First-principles data

According to LDA, rhombohedral AsSb3Se4Te2 (space group R3m) (remark: doubtful: it includes the strain energy of another functional's geometry) has a formation enthalpy of -0.13 eV per atom. At the MACE-MPA-0 (machine-learned potential) level, Y6NbO12 (space group R-3) (remark: without LO-TO splitting) shows a maximum zone-center phonon frequency (no LO-TO splitting) of 708 cm⁻¹. At the r2SCAN level, tetragonal Zr2MoAg (space group P4/mmm) shows a cell parameter a of 3.399 angstrom, a c lattice constant of 6.732 angstrom, a crystal density of 8.249 g cm⁻³ and an average nearest-neighbour interatomic distance of 2.897 angstrom. At the r2SCAN level, GeSi2 (space group P3m1) (+2.4% uniaxial strain along [0001]) shows a cell parameter a of 3.882 angstrom, a c lattice constant of 9.765 angstrom, a crystal density of 3.357 g cm⁻³, an average nearest-neighbour interatomic distance of 2.389 angstrom, a d_min(Si–first shell) of 2.380 angstrom and a longest Si–X distance (X = first-shell neighbor) of 2.444 angstrom. According to SCAN, monoclinic hafnium oxide (ε_[100] = -3.6%, uniaxial) has a theoretical lowest direct bandgap of 4.774 eV. In the lab, unstrained HfO2 (monoclinic, P21/c) shows a smallest direct gap of 5.61 eV (powder, 300 K, diffuse reflectance). According to mBEEF, cubic Sn3As4 (space group P-43m) has a formation enthalpy of -0.04 eV per atom. At the r2SCAN level, Mg2ScWS3O3 (space group P1) shows a lowest optical phonon frequency at Γ (imaginary shown as negative) of 108.8 cm⁻¹. At the Tersoff (force field) level, rhombohedral Ge3Si2 (space group R-3m) (under biaxial strain of +3% in the (0001) plane) shows a lowest optical phonon frequency at Γ (imaginary shown as negative) of 65.66 cm⁻¹. According to PBEsol, Y6WO12 (space group R-3) (+2.4% uniaxial strain along [0001]) has a strain energy per atom of 4.781 meV atom⁻¹ and a stress along the uniaxial loading direction (positive for tension) of 4.670 GPa. According to HSE03, Pd3Cu (space group Pmmm) has a D(E) averaged from about 0.2 eV below to about 0.2 eV above EF of 0.926 states/eV per atom and a mean magnitude of the group velocity on the Fermi surface of 3.352 10⁵ m/s. According to r2SCAN, rhombohedral ScAlN2 (space group R-3m) (remark: without LO-TO splitting) has a maximum zone-center phonon frequency (no LO-TO splitting) of 702 cm⁻¹. According to PET-OMat-S+D3(BJ) (machine-learned potential), Rh2Bi2SeS (space group P21) has a bulk modulus B0 of 118 GPa. At the PBEsol level, tetragonal TaNbAu2 (space group P4/mmm) shows an elastic stiffness c44 of 128.5 GPa, an orientationally averaged unscreened plasma frequency of 6.697 eV, a Drude plasma frequency for light polarized in the basal plane of 7.325 eV, a Drude plasma energy ħω_p along the c axis of 5.219 eV, a mean ρ0 × λ over crystal directions of 7.177 10⁻¹⁶ Ω m² and a ρ0λ within the basal plane of 5.856 10⁻¹⁶ Ω m². According to r2SCAN, Cs2HfCl4Br2 (space group C2/m) (+3% biaxial strain in the (100) plane, other dimensions held) has a lowest optical phonon frequency at Γ (imaginary shown as negative) of 28.47 cm⁻¹, an average ε∞ of 2.816 and a long-wavelength refractive index n∞ averaged over polarisation directions of 1.678. According to HSE06, BeZnGe2As4 (space group I-4) (+1% uniaxial strain along [110], other dimensions held) has a theoretical band gap of 1.22 eV. At the r2SCAN+SOC level, Rh2AgZn3 (space group P4/mmm) shows a D(E) averaged from about 0.2 eV below to about 0.2 eV above EF of 0.233 states/eV per atom. At the LDA level, L12 MnNi3 (space group Pm-3m) (+2% uniaxial strain along [001]) shows a lowest optical phonon frequency at Γ (imaginary shown as negative) of 213.8 cm⁻¹. At the HISS+SOC level, tetragonal YLuH4 (space group P4/mmm) ((1+1) SL) shows an average volume per atom of 11.0 Å³/atom. According to HSE06, BaScPdCd (space group R3m) has a lowest optical phonon frequency at Γ (imaginary shown as negative) of 64.67 cm⁻¹. According to MACE-MPA-0 (machine-learned potential), tetragonal AgMgSbO4 (space group I-4) has a G_VRH of 12.01 GPa, an E_Hill of 32.95 GPa, an elastic stiffness c11 of 63.64 GPa, an elastic stiffness c12 of 37.55 GPa, an elastic stiffness c13 of 38.06 GPa and an elastic stiffness c33 of 43.27 GPa. According to HSE06, Au2CuSbS4 (space group I-42m) has a D(E) averaged from about 0.2 eV below to about 0.2 eV above EF of 0.022 states/eV per atom. According to PBEsol, tetragonal MgIn2GeN4 (space group I-42m) (under biaxial strain of -1% in the (100) plane) has a strain energy per atom of 1.554 meV atom⁻¹ and an average in-plane stress (tensile positive) of -1.859 GPa. At the PBEsol level, cubic MgZrIrAl (space group F-43m) (at the lattice parameters of MgZrIrIn) shows a lowest optical phonon frequency at Γ (imaginary shown as negative) of 118.5 cm⁻¹. At the SevenNet-l3i5 (machine-learned potential) level, orthorhombic BaO4IBr (space group Aea2) shows a highest Γ-point phonon frequency of the simulation cell of 716.1 cm⁻¹.